Simulation summary

We ran DFT-PBEsol on NaTiSi$_2$O$_6$ (space group No. 15) (ε_[100] = +1.5%, uniaxial) and found that its largest single-site spin moment (m$_{max}$) is 0.857 μ_B.
In experiments on MnTe (NiAs type, P63/mmc), the ordered moment is 5 μB (for Mn). We ran DFT-HSE06 on rock-salt MnTe (space group No. 225) (remark: not the ground state) and found that its largest single-site spin moment (m$_{max}$) is 4.527 μ_B.
Experiment gives Cr3Te4 (monoclinic, C2/m) an ordered moment of 2.68 μB (single crystal, for Cr, 3 K, field-dependent magnetization M(H)). We ran DFT-HSE06 on monoclinic Cr$_3$Te$_4$ (ferromagnetically ordered) and found that its largest single-site spin moment (m$_{max}$) is 3.537 μ_B.
When a sheet of CrBr3 (+1% biaxial strain in its plane) is calculated with optB86b-vdW, the largest single-site spin moment (m$_{max}$) is 2.968 μ_B, the E$_{strain}$ is 0.731 meV/atom and the average in-plane stress σ$_{2D}$ (+ tensile, − compressive) is 0.426 N/m.
When yttrium nickel phosphide (Y$_2$Ni$_{12}$P$_7$) (space group No. 174) is calculated with DFT-PBE, the largest single-site spin moment (m$_{max}$) is 0.000 μ_B.
When tantalum molybdenum oxide (TaMoO$_4$) (space group No. 14) is calculated with DFT-PBE, the largest single-site spin moment (m$_{max}$) is 2.353 μ_B.
In experiments on unstrained VOCl (Pmmn), the ordered moment is 1.3 μB (for V, 2 K, neutron powder diffraction). When VOCl (space group No. 59) (-2.4% isotropic strain within the (001) plane) is calculated with LAK, the largest single-site spin moment (m$_{max}$) is 1.860 μ_B.
We ran DFT-PBE on cadmium manganese selenide (CdMnSe$_2$) (space group No. 156) (in the unit cell of CdZnSe$_2$) and found that its largest single-site spin moment (m$_{max}$) is 4.277 μ_B.
We ran PBE+U on RbMn3As5O19 (space group Cm) and found that its largest single-site spin moment (m$_{max}$) is 3.240 μ_B.
We ran PBE+U on Cs2CoC2O6 (space group Fdd2) and found that its largest single-site spin moment (m$_{max}$) is 2.680 μ_B.
We ran DFT-r2SCAN on strontium nickel manganese oxide (SrNi$_3$Mn$_4$O$_{12}$) (space group No. 204) and found that its largest single-site spin moment (m$_{max}$) is 3.050 μ_B.
When indium chromium iron oxide (In$_4$Cr$_3$FeO$_8$) (space group No. 166) is calculated with PBE+U, the largest single-site spin moment (m$_{max}$) is 4.260 μ_B.